Substitutional Sb on the Mg site in trigonal Ca<sub>2</sub>MgS<sub>3</sub> (P-3m1) (1 in every 4 substituted) was studied in DFT (PBEsol) (remark: doubtful), where its total spin magnetic moment of the cell equals 0.444 μB and its largest local magnetic moment (spin contribution) equals 0.092 μB.
A neutral W-on-Ta antisite (site 2 of 2) in Ta2WMoN4 (P3m1) (32-atom cell) was studied in DFT (PBEsol), where its electronic density of states near the Fermi level (within about 0.4 eV) equals 0.299 states/eV per atom.
Within DFT (PBEsol), Hf substituting for Eu in EuNbO4 (C2/c) (1 in 4) (remark: doubtful) is found to have a substitution energy of -2.22 eV.
Substitutional Cl on the O site in rhombohedral Sr<sub>3</sub>CaIrO<sub>6</sub> (R-3c) (1 in every 24 substituted) was studied in r2SCAN+D3(BJ), where its total spin magnetic moment of the cell equals 3 μB and its largest local magnetic moment (spin contribution) equals 0.525 μB.
Within hybrid DFT (HSE06), a neutral vacant N site (site 1 of 3) in trigonal Hf<sub>5</sub>ZrC<sub>3</sub>N<sub>3</sub> (P3m1) (36-site supercell, all Δμ = 0 relative to the elemental phases) (remark: doubtful: it includes the strain energy of another functional's geometry) is found to have an energy of formation of 3.17 eV.
rhombohedral Na<sub>2</sub>Li<sub>2</sub>SrP<sub>2</sub> (R-3m) was studied in RS-DDH, where its calculated max. energy gap near E<sub>F</sub> equals 1.925 eV and its calculated HOMO-LUMO gap equals 1.925 eV.
Within r2SCAN+SOC, a cubic TaNbW<sub>2</sub>(110) slab (Fm-3m) (9.1 Å thin film) is found to have a work function Φ of 4.79 eV.
tetragonal TiPd<sub>5</sub>Cu<sub>2</sub> (I4/mmm) was studied in DFT (r2SCAN), where its electronic density of states near the Fermi level (within about 0.2 eV) equals 0.304 states/eV per atom.
Within HISS, BaCaZnN2 (I4mm) (remark: doubtful) is found to have an electron band mass of 0.46 mₑ.
Within HISS, cubic FrRbMnF<sub>6</sub> (F-43m) is found to have a net magnetization of 0.33 μB per atom.
Within hybrid DFT (HSE06), orthorhombic K<sub>3</sub>NbO<sub>2</sub>S<sub>2</sub> (Fmm2) is found to have an E<sub>form</sub> of -1.84 eV per atom.
Within DFT (PBEsol), substitutional P on the S site (next to 6 Y) in trigonal SrY<sub>2</sub>S<sub>3</sub> (P-3m1) (1 in every 12 substituted) is found to have an electronic density of states near the Fermi level (within about 0.4 eV) of 0.298 states/eV per atom.
Within DFT (PBEsol), a monoclinic Mg<sub>2</sub>CdZnSe<sub>4</sub>(010) slab (Cm) (6.3 Å thin film) is found to have a surface energy per unit area of 0.41 J/m^2.
Within DFT (r2SCAN), an orthorhombic HfZr<sub>2</sub>Ti<sub>2</sub>N<sub>5</sub>(001) slab (Immm) (15.6 Å thin film) is found to have a calculated band gap of 0.00 eV.
Within PET-OMat-S (machine-learned potential), PbSnSSe (Cm) is found to have a bulk modulus of 20 GPa.
a tetragonal TaNbMoMn(110) slab (P4mm) (6.6 Å thin film) was studied in DFT (r2SCAN) (remark: doubtful: the cells may be in different spin or electronic states, so their differences needn't come from the stated change), where its average distance from each atom to its closest neighbor equals 2.703 Å, its film thickness t from the outermost nuclear positions equals 4.615 Å and its minimum atomic pair distance r<sub>min</sub> equals 2.690 Å.
Substitutional I on the Te site in cubic La<sub>3</sub>Te<sub>4</sub> (I-43d) (1 in every 16 substituted) was studied in r2SCAN+SOC, where its electronic density of states near the Fermi level (within about 0.4 eV) equals 0.772 states/eV per atom.
A neutral Ru-on-Ti antisite (site 2 of 2) in rhombohedral Ti<sub>3</sub>WRu<sub>4</sub> (R-3m) (32-site supercell, all Δμ = 0 relative to the elemental phases) was studied in PET-MAD-S 1.6 (machine-learned potential), where its energy of formation equals 2.15 eV.
Substitutional Sn on the Al site in tetragonal MgZr<sub>6</sub>Al (P4/mmm) (1 in every 4 substituted) was studied in OFR2, where its electronic density of states near the Fermi level (within about 0.4 eV) equals 0.961 states/eV per atom.
Measurements on SnSSe (alloy, P-3m1) find a band gap of 1.59 eV (nanostructure, diffuse reflectance). hexagonal SnSSe (P6<sub>3</sub>mc) was studied in HSEsol, where its calculated max. energy gap near E<sub>F</sub> equals 1.372 eV and its calculated HOMO-LUMO gap equals 1.372 eV.
Within r2SCAN+rVV10, an orthorhombic Sc<sub>2</sub>Co<sub>2</sub>Zn(100) slab (Immm) (9.8 Å thin film) is found to have a surface energy per unit area of 2.04 J/m^2.
AuAg4In (P3m1) was studied in DFT (LDA), where its electronic density of states near the Fermi level (within about 0.2 eV) equals 0.269 states/eV per atom.
a tetragonal Hf<sub>5</sub>Ru<sub>4</sub>Co(110) slab (P4/mmm) (9.1 Å thin film) was studied in hybrid DFT (HSE06), where its electronic density of states near the Fermi level (within about 0.2 eV) equals 0.408 states/eV per atom.
Within HSE03, a (0001) film of CaAu3Zn3 (about 10 Å thick (on the ordered crystal's own axes), with Ba for the outermost Ca) is found to have a calculated band gap of 0.00 eV.
A neutral H interstitial in PtAu3 (C2/m) (32-atom cell) was studied in HISS, where its electronic density of states near the Fermi level (within about 0.4 eV) equals 0.192 states/eV per atom.
A neutral vacant Zn site (site 4 of 4) in monoclinic HgZn<sub>2</sub>Te<sub>3</sub> (Pm) (24-site supercell, all Δμ = 0 relative to the elemental phases) was studied in DFT (PBEsol), where its energy of formation equals 1.94 eV.
Within HISS+SOC, a tetragonal CaLaS<sub>2</sub>(110) slab (P4/mmm) (17.2 Å thin film) is found to have a work function Φ of 1.76 eV.
a tetragonal NbRu<sub>2</sub>Fe(110) slab (P4/mmm) (8.8 Å thin film) was studied in DFT (LDA) (remark: doubtful: it includes the strain energy of another functional's geometry), where its surface energy per unit area equals 2.58 J/m^2.
A neutral Cu-on-Ag antisite in tetragonal AgCuZn<sub>2</sub> (I-4m2) (supercell size: 36 atoms) was studied in hybrid DFT (HSE06), where its electronic density of states near the Fermi level (within about 0.4 eV) equals 0.178 states/eV per atom.
Within DFT (PBEsol), a slab model of the (001) surface of Ag<sub>8</sub>Zn<sub>2</sub>Ga (with a thickness of about 12 Å, orientation given in the ordered crystal's own axes) is found to have an electronic density of states near the Fermi level (within about 0.2 eV) of 0.358 states/eV per atom.
Within DFT (r2SCAN), substitutional Pb on the Ga site in a sheet of InGaSSe (1 in every 9 substituted) is found to have a total spin magnetic moment of the cell of 1 μB and a largest local magnetic moment (spin contribution) of 0.119 μB.
Substitutional Nb on the Ta site in orthorhombic CuTa<sub>2</sub>O<sub>6</sub> (Imm2) (1 in every 8 substituted) was studied in WC, where its calculated HOMO-LUMO gap equals 0.000 eV.